Computed values

With r2SCAN+rVV10, we obtain for DyInO₃ (dysprosium indium oxide) (Pnma) a static relative permittivity of 36.9.
With r2SCAN+U, with HSE06's ε∞, we obtain for Li₄Fe₂Si₃O₁₀ (C2/c) a static relative permittivity of 9.3.
With r2SCAN+U, we obtain for CaV2O6 (C2/m) a static relative permittivity of 11.1. In the lab, it shows a static permittivity of 10.2 (monoclinic, ceramic, microwave frequency, 95.5% dense).
Calculations on BaZn₂O₃ (barium zinc oxide) (Immm) with r2SCANh yield a static relative permittivity of 23.1.
With r2SCAN, we obtain for ZnTe₆O₁₃ (R3̄) a static relative permittivity of 26.2.
With r2SCAN, with HSE06's ε∞, we obtain for CsGdZnO3 (Cmcm) a static relative permittivity of 19.2.
With r2SCAN, we obtain for Ba₃Al₃N₅ (barium aluminum nitride) (P1̄) a static relative permittivity of 17.8.
Calculations on spinel CdAl₂O₄ (Fd3̄m) with r2SCAN0 yield a static relative permittivity of 8.7.
Calculations on double perovskite Ca₂InTaO₆ with PBEsol yield a static relative permittivity of 25.7. In the lab, Ca2InTaO6 (P21/c) shows a static permittivity of 24 (ceramic, at microwave frequency).
With r2SCAN+U, with HSE06's ε∞, we obtain for CuAs2O6 (C2/m) a static relative permittivity of 11.1.
Calculations on NaLuO2 (R-3m) with r2SCANh yield a static relative permittivity of 12.9.
Calculations on Na₅Mn₃Sb₂O₁₀ (P1) with r2SCAN+U, with PBEsol+U's ε∞ yield a static relative permittivity of 16.9.
With r2SCAN+U, with HSE06's ε∞, we obtain for NiGe(BO3)2 (R-3) a static relative permittivity of 8.1.
With HSE06, we obtain for cubic La₂O₃ (Ia3̄) a static relative permittivity of 17.0. Experiment gives La2O3 (Ia-3) a static permittivity of 16 (film, 9 nm, MOS capacitance at room temperature).
Calculations on SrZnB2O5 (C2) with r2SCAN yield a static relative permittivity of 7.8.
Calculations on ScAlO3 perovskite (Pnma) with PBE0 yield a static relative permittivity of 18.3.